Calculations on monoclinic SnCdAg$_2$STe$_3$ (Cm) with r2SCAN+SOC (remark: doubtful: the gap is so narrow that the bands may be crossed or inverted) yield a computed electronic band gap of 0.11 eV.
Calculations on orthorhombic SnSiGe$_2$ (Pmm2) (-2.4% axial strain along [100] at fixed cross-section) with HSE06 yield a computed electronic band gap of 0.00 eV.
Calculations on rhombohedral InAl$_3$AsBi$_3$ (R3m) with HSE12 yield a computed electronic band gap of 0.00 eV.
With HSE06, we obtain for InGaS2 (Pmn21) (-0.8% uniaxial strain along [010]) a computed electronic band gap of 2.87 eV.
With HSE06, we obtain for orthorhombic mercury tin selenide (HgSnSe) (Cmme) ((001) in-plane biaxial strain of -2%) a computed electronic band gap of 0.00 eV.
Calculations on orthorhombic CdZnAt$_4$ (P222$_1$) with PBEsol yield a computed electronic band gap of 1.51 eV.
With HSE06, we obtain for ZrSn3O8 (Pmmm) a computed electronic band gap of 3.38 eV.
With mTASK, we obtain for rhombohedral cadmium magnesium telluride (Cd$_2$Mg$_5$Te$_7$) (R3m) a computed electronic band gap of 3.20 eV.
With r²SCAN, we obtain for tetragonal Hf$_2$AgIn intermetallic (P4/mmm) a computed electronic band gap of 0.00 eV.
Calculations on trigonal B$_3$P$_2$Sb (P3m1) ((0001) in-plane biaxial strain of +0.75%) with HSE06 yield a computed electronic band gap of 0.93 eV.
With LDA, we obtain for YSeO3F (P21/m) (-0.75% uniaxial strain along [100]) a computed electronic band gap of 3.99 eV.
Calculations on tetragonal gallium tantalate (GaTaO$_4$) (I4$_1$md) with MN12-SX yield a computed electronic band gap of 4.28 eV. In experiments on GaTaO4 (P2/c), the band gap is 4.61 eV (powder, diffuse reflectance).
Calculations on trigonal Al$_2$BP$_3$ (P3m1) (at 6 GPa) with PBEsol yield a computed electronic band gap of 0.59 eV.
With PBEsol, we obtain for orthorhombic copper mercury telluride (Cu$_2$HgTe$_2$) (Pmmn) a computed electronic band gap of 0.00 eV.
With r2SCAN50, we obtain for rhombohedral aluminum gallium tin iodide (AlGaSnI$_6$) (R3) (-0.5% strain applied along the [1$\bar{1}$00] axis) a computed electronic band gap of 4.95 eV.
With WC, we obtain for orthorhombic zirconium titanium carbide (ZrTiC$_2$) (Pmmn) a computed electronic band gap of 0.00 eV.
With LAK, we obtain for Ag2In2TeSe3 (C2) a computed electronic band gap of 0.74 eV.
Calculations on Al3Ni2 (Cmmm) with PBEsol yield a computed electronic band gap of 0.00 eV.
Calculations on hexagonal potassium dichloroiodate(I) (KICl$_2$) (P6$_3$/mmc) with PBEsol yield a computed electronic band gap of 2.04 eV.
Calculations on rhombohedral cesium potassium indium chloride (CsK$_2$InCl$_6$) (R3) ((0001) in-plane biaxial strain of -1%) with PBEsol yield a computed electronic band gap of 3.81 eV.
With evGW0@r2SCAN, we obtain for MgZn3S2Se2 (R3m) (-0.5% uniaxial strain along [0001]) a computed electronic band gap of 3.12 eV.
Calculations on rhombohedral barium lanthanum tin oxide (BaLa$_2$SnO$_6$) (R3) with HSE06 yield a computed electronic band gap of 4.76 eV.
Calculations on La2IrTe (R-3m) with HSE03 yield a computed electronic band gap of 0.00 eV.
Calculations on hexagonal lithium barium copper arsenide (LiBa$_2$CuAs$_2$) (P$\bar{6}$m2) (at the lattice parameters of LiBa$_2$CuSb$_2$) with HSE06 yield a computed electronic band gap of 0.68 eV.